## AlCu in R-3m, no. 166, +1.2% uniaxial strain along [0001]
PET-OMat-S (machine-learned potential) results
lowest optical phonon at the zone centre (negative if imaginary): 146.1 cm⁻¹

## columbite-type tin dioxide, +1% biaxial strain in the (010) plane
HSE06@PBE results
calculated smallest direct gap: 2.843 eV
experiment: SnO2 (Pbcn): band gap 3.74 eV (film, optical transmission)